DFT results

- monoclinic NaOH in P21/m, no. 11, uniaxial [001] strain of +0.8%: DFT-PBE longest O–neighbour distance in the first coordination sphere 0.973 Å
- matlockite-type SrFBr: HSE06@PBE calculated min. direct gap 6.398 eV
- RbN2 in I4/mmm, no. 139: DFT-PBEsol atomic volume 20.9 Å^3/atom
- B1 ZrN: WC bulk elastic modulus 263 GPa; vs expt.: bulk modulus = 248 GPa
- Sr3Si2Sb4 in C2/c: DFT (r2SCAN) wavenumber of the lowest-lying optical phonon at the Brillouin zone centre (negative if imaginary) 39.06 cm^-1
- FeCoB in Ima2, +0.75% biaxial strain in the (001) plane: DFT-PBEsol total magnetic moment per atom 0.98 μB/atom
- Nb4CN3 in P-3m1, no. 164: DFT (LDA) (remark: doubtful: it includes the strain energy of another functional's geometry) formation energy per atom -1.34 eV atom⁻¹
- HfZr3Ru2N6 in P-3m1, no. 164: DFT-PBE atomic volume 12.0 Å^3/atom